When Al₂PbRb₂Sn (P4mm) is calculated with r²SCAN, the V/N is 33.0 A^3/atom.
We ran OFR2 on Au₅In (P-62m) and found that its V/N is 17.7 A^3/atom.
We ran rev-vdW-DF2 on NbO₅V (P4/nmm) and found that its V/N is 13.4 A^3/atom.
When Ag₂LiS₄Sb (I-42m) is calculated with HSEsol, the V/N is 22.9 A^3/atom.
We ran TM on SiP (silicon phosphide) (Pnnm) (pressurized to 8 GPa) and found that its V/N is 15.7 A^3/atom. Measurements on SiP (Cmc21) at ambient pressure find a volume of 20.64 Å³/atom (293 K, diffraction).
We ran r²SCAN on HfSiO4 (F-43m) (+1.2% uniaxial strain along [110]) and found that its V/N is 23.0 A^3/atom. In experiments on unstrained HfSiO4 (I41/amd), the volume is 10.73 Å³/atom (diffraction).
We ran PET-OMat-S+D3(BJ) (machine-learned potential) on ZrS₃ (zirconium trisulfide) (P2₁/m) (uniaxially strained by -0.75% along [001]) and found that its V/N is 20.0 A^3/atom.
We ran PBEsol on BIn₅Sb₆ (C222) and found that its V/N is 31.2 A^3/atom.
When AlCo₆Ge₅ (Cmmm) is calculated with MACE-MPA-0 (machine-learned potential), the V/N is 11.8 A^3/atom.
We ran PET-OMat-S (machine-learned potential) on ordered AlTe₀.₅S₀.₅ (P4/mmm) and found that its V/N is 21.8 A^3/atom.
When C16 Al₂Cu is calculated with PBEsol, the V/N is 14.5 A^3/atom. In the lab, it shows a volume of 14.96 Å³/atom (diffraction).
We ran r²SCAN on NbCo2NiSi5 (P3m1) (+1% uniaxial strain along [1-100]) and found that its V/N is 13.5 A^3/atom.
We ran HSE06 on Al₂Co₈MoW (P3m1) (remark: doubtful) and found that its V/N is 12.8 A^3/atom.
When CrFe2AuN (P4/mmm) is calculated with PBEsol, the V/N is 11.3 A^3/atom.
We ran SevenNet-l3i5 (machine-learned potential) on Bi₂NbRbSe₆ (C2/m) and found that its V/N is 32.3 A^3/atom.
We ran PBEsol on VSe (vanadium monoselenide) (P6₃/mmc) ((10-10)-plane biaxial strain: +2.4%) (remark: not the ground state) and found that its V/N is 16.9 A^3/atom. In experiments on unstrained VSe (P63/mmc), the volume is 16.59 Å³/atom (diffraction).